Br1 Ca1 Ga1 (space group P$\bar{3}$m1) / r²SCAN+rVV10 / volume 27.4 Å³/atom
Cs2Pb2O3 (space group R3m) / DFT (r2SCAN) / volume 29.6 Å³/atom
Rb2 Se3 (space group Cmc2$_1$) / r²SCAN+rVV10 / volume 33.0 Å³/atom [observed: volume 34.02 Å³/atom (diffraction)]
Ba1 Li2 Pt1 (space group Pmmn) / DFT (r2SCAN) / volume 23.3 Å³/atom
Li1 N2 Ta1 (space group R$\bar{3}$m) / DFT (r2SCAN) / volume 10.4 Å³/atom
silver(II) oxide (space group C2/m) / DFT (r2SCAN) / volume 13.3 Å³/atom [observed: AgO (C2/c): volume 13.33 Å³/atom (diffraction)]
Bi2 Ca1 I1 Li1 (space group P4/nmm) / r²SCAN+rVV10 / volume 29.0 Å³/atom
Ba1 Ir1 P2 Rh1 (space group P3$_1$21) / DFT (r2SCAN) / volume 19.7 Å³/atom
I5 Tl1 (space group Immm) / r²SCAN+rVV10 / volume 44.4 Å³/atom
B2 PdAl / DFT (PBEsol) / volume 14.1 Å³/atom
thortveitite-type scandium pyrogermanate (space group C2/m) / DFT (r2SCAN) / volume 12.5 Å³/atom
Al1 Cu1 Mg1 (space group Pnma) / r²SCAN+rVV10 / volume 16.0 Å³/atom
Zr4PtCd (space group P4/mmm) / DFT (PBEsol) / volume 20.6 Å³/atom
Ag1 As1 Mo1 O6 (space group Pca2$_1$) / r²SCANh / volume 13.9 Å³/atom
As1 Li1 Sr1 (space group Pnma) / hybrid DFT (HSE06) / volume 23.1 Å³/atom [observed: volume 23.13 Å³/atom (295 K, diffraction)]
WP (space group P63/mmc) / DFT (r2SCAN) / volume 14.4 Å³/atom [observed: WP (Pnma): volume 14.39 Å³/atom (diffraction)]
B3 strontium telluride / hybrid DFT (HSE06) / volume 51.6 Å³/atom
B1 C1 Sc1 (space group P6$_3$/mmc) / DFT (r2SCAN) / volume 8.9 Å³/atom
Y$_2$CH (space group I4$_1$/amd) / DFT (r2SCAN) / volume 16.5 Å³/atom
Al1 O1 Sc3 (space group Cmcm) / r²SCAN+rVV10 / volume 17.0 Å³/atom
Cl1 F2 Si1 (space group P2$_1$/c) / r²SCAN+rVV10 / volume 19.1 Å³/atom
P2 S6 Sn1 Sr1 (space group P2$_1$) / r²SCAN+rVV10 / volume 23.3 Å³/atom
ZrTiCH (space group P3m1) / DFT (r2SCAN) / volume 11.8 Å³/atom
Ga3 Mg14 Sr2 (space group R$\bar{3}$m) / DFT (PBEsol) / volume 23.3 Å³/atom
H1 O5 Sr2 V1 (space group P2$_1$/c) / DFT (r2SCAN) / volume 14.0 Å³/atom
I4 Nb1 O1 Tl1 (space group C2) / r²SCAN+rVV10 / volume 32.3 Å³/atom
Rb2PdO2 (space group Immm) / DFT (r2SCAN) / volume 19.0 Å³/atom
Br6 Sb1 Y1 (space group P312) / r²SCAN+rVV10 / volume 33.9 Å³/atom
La1 Os1 Si3 (space group I4mm) / DFT (r2SCAN) / volume 18.4 Å³/atom
C1 Pb1 Y2 (space group P6$_3$/mmc) / r²SCAN+rVV10 / volume 22.7 Å³/atom
L12 Cu$_3$Al / DFT (r2SCAN) / volume 12.1 Å³/atom
ordered Na$_{0.5}$Li$_{0.5}$Ga$_2$ (space group P6/mmm) / DFT (r2SCAN) / volume 19.1 Å³/atom